Calculated properties

r2SCAN+rVV10 predicts that fluorosilicate glass (SiOF) with 7% F (remark: the glass is a bond-switching model) has a calculated gap with tail states of 6.45 eV.
PBE0-D3(BJ)//ωB97X-D3(BJ) predicts that the homogeneous gas reaction in which AlH(CH$_3$)$_2$ and Zn(C$_2$H$_5$)$_2$ swap ligands to yield AlH(C$_2$H$_5$)(CH$_3$) and Zn(C$_2$H$_5$)(CH$_3$) (remark: not checked against measurements) has a reaction enthalpy at 298 K of -2.6 kJ/mol.
RPBE predicts that Cu3Au-type Ir$_3$Hf has a lattice constant a of 3.988 Å. As measured, it has a = 3.935 Å (diffraction).
DFT (r2SCAN) predicts that the 180-degree domain wall lying in (010) in ferroelectric Pca21 HfO$_2$ (with the tetragonal pattern reversed and the polar layers shifted by half a cell, strained across the polar axis by 0% along a and +3% along b) (remark: not checked against measurements) has a wall energy of 371.4 mJ/m², a barrier for the whole wall to move one step (with oxygen staying in its cation tetrahedron) of 208.5 mJ/m² and a change in polarization across the wall (with oxygen staying in its cation tetrahedron) of 95.7 μC/cm².